DFT-LDA gives hexagonal scandium vanadium boride (ScVB4) in P6/mmm a lowest optical phonon at the zone centre (negative if imaginary) of 284.4 cm⁻¹. PET-MAD-S 1.6 (machine-learned potential) gives orthorhombic ordered In0.4Al0.6P in Imm2 an elastic Debye temperature of 395.8 K. r²SCAN+D4 gives CdMgS2 in P4/mmm a theoretical smallest direct gap of 2.039 eV. SevenNet-0 (machine-learned potential) gives cubic Ta4C3O in Pm-3m (remark: doubtful: the cell and its end members may not have kept one structure) an energy of mixing from TaC and TaO in the Fm-3m structure of -62.37 meV/atom. GGA-PBEsol gives hexagonal SrCdOTe in P63mc an elastic constant C13 of 31.26 GPa, an elastic constant C33 of 61.90 GPa, an elastic constant C44 of 21.13 GPa, a Poisson's ratio (Hill average) of 0.308, a longitudinal speed of sound in a polycrystal of 3.636 km/s and a transverse speed of sound in a polycrystal of 1.914 km/s. HISS gives tetragonal magnesium platinum silver boride (Mg2Pt4Ag2B) in I4/mmm a theoretical band gap of 0.00 eV. r2SCAN meta-GGA gives orthorhombic intermetallic Mo3Nb in Cmcm a density of states within about 0.2 eV of the Fermi level of 0.451 states/eV per atom. r²SCAN+rVV10 gives tetragonal intermetallic TaWCo6 in P4/mmm an energy of formation of 0.02 eV per atom. HSE06 hybrid DFT predicts that Mg4ZnCd3Hg4 in P-43m has a density of states within about 0.4 eV of the Fermi level of 0.341 states/eV per atom. r2SCAN meta-GGA predicts that trigonal MgZn2SeTe2 in P3m1 (+2.4% axial strain in the [0001] direction) has a lattice constant a of 4.263 Å, a lattice constant c of 10.82 Å, a density of 4.771 g/cm³, a mean distance to the nearest neighbour of 2.615 Å, a shortest distance from Te to its first shell of neighbours of 2.638 Å and a longest distance from Te to its first shell of neighbours of 2.729 Å. rVV10 gives ZnSb2S in R3m (remark: doubtful: it relaxed to a cell whose proportions differ from the given one's by over 8%) a volume of 28.6 Å³ per atom. rev-vdW-DF2 predicts that rhombohedral YHBrI in R3m has a volume of 24.1 Å³ per atom. optB88-vdW gives MoSi2-type Au2Al a volume of 16.9 Å³ per atom. Measurements on NiSi (Pnma) find a volume of 12.09 Å³/atom (diffraction). r2SCAN meta-GGA gives MnP-type NiSi in Pnma a volume of 11.9 Å³ per atom. When CdSnP2 (I-42d) is measured, the band gap is 1.17 eV (chalcopyrite, direct, lowest interband transition A). HSE06 hybrid DFT predicts that chalcopyrite CdSnP2 has a theoretical smallest direct gap of 1.176 eV. r2SCAN meta-GGA predicts that BaAgP in P63/mmc has a theoretical smallest direct gap of 0.785 eV.